Simulation summary

Measurements on ZnO (P63mc) at ambient pressure find a volume of 11.90 Å³/atom (293 K, diffraction). Within PBEsol, wurtzite ZnO (P63mc) (at 12 GPa) is found to have a cell volume per atom of 11.0 A^3/atom. Experiment gives GaP (F-43m) a hole mass of 0.67 m_e (sphalerite). Within rSCAN, zinc-blende GaP (F-43m) is found to have a hole eff. mass (directional harmonic avg.) of 0.223 m₀.